HSE06 run on AgBi2Se3Cl [P21/m], (010) surface, 10.2 Å film finished: conduction band minimum below the vacuum level = 3.86 eV
PBEsol run on (001)-oriented Y2Ta2C3 surface [C2/m], 10.9 Å thick layer finished: γ_surf = 1.99 J/m²
PBEsol run on CeC2, (110) film, about 10 Å thick finished: cell parameter a = 5.241 angstrom, b = 6.252 angstrom, nearest-neighbor distance averaged over all atoms = 1.700 angstrom, thickness t measured between outermost atomic centres = 7.930 angstrom
MACE-MPA-0 (machine-learned potential) run on BaSr2PbO5 [P-42m] finished: compression modulus = 71 GPa
PBEsol run on (110)-oriented TaMnCo2 surface [Fm-3m], 6.2 Å thick layer finished: γ_surf = 2.53 J/m²
r2SCAN+rVV10 run on ordered Ba0.5Sr0.5Ge [Pmc21], La-on-Ba substitution, 1/8 substitution finished: ΔE_sub = -0.21 eV
MGGAC run on (100)-oriented ordered GaP0.2Sb0.8 surface [Imm2], 8.5 Å thick layer finished: ionisation energy = 5.34 eV
r2SCAN+SOC run on (10-10)-oriented Ca2Pd4InSn surface [P-3m1], 7.9 Å thick layer finished: γ_surf = 1.17 J/m²
r2SCAN+D3(BJ) run on LiNbO3-type LiTaO3, Na-on-Li substitution, 1/8 substitution finished: ΔE_sub = 0.69 eV
r2SCAN+rVV10 run on NbTi2Si3C6 [P3m1], In-on-Ti substitution (site 1 of 2), 1/6 substitution finished: ΔE_sub = 2.26 eV
HSE06 run on TiNbWAl5 [P4/mmm], Fe substituting for W, 1 in 4 finished: N(E) within ~0.4 eV of E_F = 0.308 states/eV per atom, near-E_F spin polarization = 2.08 %, total magnetic moment per cell = 4.238 μ_B, maximum local spin moment = 3.333 μ_B
HISS run on Au6Sn3Bi [Cmc21], (010) surface, 10.8 Å film (remark: doubtful: it includes the strain energy of another functional's geometry) finished: γ_surf = 0.50 J/m²
r²SCAN run on LaNbO4 [P21], neutral vacant La site, 24-site supercell finished: total magnetic moment per cell = 3 μ_B, maximum local spin moment = 0.749 μ_B
PBEsol run on Mg2AuAg [P4/mmm], neutral vacant Au site, 32-site supercell finished: N(E) within ~0.4 eV of E_F = 0.282 states/eV per atom
r2SCAN+D3(BJ) run on ilmenite-type CuVO3 [R-3], Sr substituting for V, 1 in 8 finished: total magnetic moment per cell = 3 μ_B, maximum local spin moment = 0.444 μ_B
HSE06 run on Sc2FePt, (110) film, about 11 Å thick, with Ru for the outermost Fe finished: vacuum work function = 4.01 eV
optPBE-vdW run on NiSn3 [P63/m] finished: N(E) within ~0.2 eV of E_F = 0.384 states/eV per atom
SevenNet-l3i5 (machine-learned potential) run on Hf4C2AsS [P-6m2] (remark: without LO-TO splitting) finished: top zone-centre optical mode = 565 cm⁻¹
HSE06 run on Ca3Ni2Ga3 [C2/m] finished: calculated VBM–CBM gap = 0.00 eV
rev-vdW-DF2 run on (11-20)-oriented Ti3InS6 surface [R-3], 11.6 Å thick layer (remark: doubtful: it includes the strain energy of another functional's geometry) finished: γ_surf = 0.53 J/m²
HSE06 run on ZnSiO3 [Pnma] finished: V/N = 8.2 Å3/atom; vs observed: ZnSiO3 (C2/c): volume = 11.05 Å³/atom (diffraction)
HSE06 run on Sr4Fe4O11 [Cmmm], S-on-O substitution (site 1 of 3), 1/22 substitution (remark: not the ground state) finished: ΔE_sub = 3.62 eV
rMS-RPBEl run on Ti6Ga2As [P-62m], (10-10) surface, 18.1 Å film finished: N(E) within ~0.2 eV of E_F = 0.975 states/eV per atom
r2SCAN+D3(BJ) run on Nb3TeI7 [P3m1], isolated sheet, number of layers: 1 (remark: doubtful) finished: ionisation energy = 4.93 eV
PBEsol run on (110)-oriented La2ZnIn surface [P4/mmm], 10.6 Å thick layer (remark: doubtful: the cells may differ in a second way, such as a distortion that only some of them made, so their differences needn't come from the stated change) finished: N(E) within ~0.2 eV of E_F = 0.886 states/eV per atom
PBEsol run on ZrTi2Mn [P4/mmm], (110) surface, 6.4 Å film finished: N(E) within ~0.2 eV of E_F = 1.334 states/eV per atom
PBE0@PBE run on (010)-oriented Al3PAs2 surface [Imm2], 6.0 Å thick layer finished: calculated lowest direct band-gap energy E_dir = 1.875 eV
r²SCAN run on PbSi4O9 [P-6c2] finished: cell parameter a = 6.416 angstrom, unit cell dimension c = 9.419 angstrom, mass density = 4.584 g/cm3, nearest-neighbor distance averaged over all atoms = 1.703 angstrom, mean bond length at the Si site for 4-fold coordination = 1.661 angstrom
PBEsol run on La2ZnO2 [I4/mmm], neutral vacant O site, 25-atom cell, μ_i = μ_i(pure element) finished: E_f = 5.78 eV
r²SCAN run on Sc3Ag4Ge2 [P31m], neutral Ag-on-Sc antisite, 27-site supercell finished: N(E) within ~0.4 eV of E_F = 0.470 states/eV per atom
OFR2 run on Ca3Mg2Al7 [C2/m], Ga-on-Al substitution (6-fold site), 1/21 substitution (remark: doubtful: it includes the strain energy of another functional's geometry) finished: ΔE_sub = -0.10 eV
r²SCAN run on TaNi2P2, film, in (11-20) orientation,, ~15 Å thick, indexed on the ordered crystal's axes, outermost Ni replaced by Co finished: magnetization M = 0.15 Bohr magnetons per atom